Task: estimate the r2SCAN result for LiF [Fm-3m, #225].
Answer: calculated band gap Eg 10.33 eV
In experiments on it, the band gap is 14.0 eV (rock-salt, approximate).

Q: What does r2SCAN give for Fe2CuAl5 [Pnnm, #58]?
A: The ΔEf is -0.10 eV atom⁻¹.

Task: estimate the r2SCAN+rVV10 result for Na3AuPb4 [Pmmn, #59].
Answer: calculated density 7.69 g cm⁻³, decomposition energy (negative if stable) 22 meV per atom, E_coh 2.66 eV atom⁻¹ and electronic density of states at the Fermi level N(EF) 0.21 per eV per atom

Task: estimate the r2SCAN+rVV10 result for PbAcN [C2/m, #12].
Answer: ΔEf -0.80 eV atom⁻¹

Task: estimate the r2SCAN result for MgTa2O6 [P42/mnm].
Answer: volume per atom 11.4 Å3/atom
When it is measured, the volume is 11.38 Å³/atom (diffraction).

Task: estimate the HSE06 result for Cs2BaGe4 [R3m, #160].
Answer: calculated band gap Eg 1.80 eV

Q: What does PBE give for TaRuSi [Ima2]?
A: The bulk elastic modulus is 241 GPa.

Q: What does r2SCAN+U give for VSiO3 [R-3, #148]?
A: The maximum local magnetic moment is 2.13 Bohr magnetons, the saturation magnetization is 0.00 T and the E(lowest non-FM order) − E(FM) is -339.7 meV per magnetic atom.

Q: What does a fit to the RPA's screening (on r2SCAN's bands) give for Rb2NaP [P63/mmc, #194]?
A: The range-separation parameter μ is 1.05 Å⁻¹.

Task: estimate the r2SCAN result for Mg3Cd5B4 [P-6m2].
Answer: ΔEf -0.09 eV atom⁻¹

Task: estimate the r2SCAN result for ThFe2Ge2 [I4/mmm] (no spin).
Answer: volume per atom 16.5 Å3/atom

Q: What does HSE06 give for LaThPS3 [P21/m, #11]?
A: The calculated minimum direct band gap is 0.78 eV.

Q: What does r2SCAN give for KAuP [P63/mmc, #194]?
A: The calculated density is 5.85 g cm⁻³, the E_coh is 2.98 eV atom⁻¹ and the electronic density of states at the Fermi level N(EF) is 0.52 per eV per atom.

Q: What does r2SCAN+U give for NiMnF6 [Fm-3m]?
A: The volume per atom is 13.5 Å3/atom.

Q: What does r2SCANh give for KLi2Rh [Fm-3m]?
A: The calculated band gap Eg is 0.00 eV.

Q: What does r2SCAN+rVV10 give for NaLiTeO4 [P2/c]?
A: The volume per atom is 12.0 Å3/atom.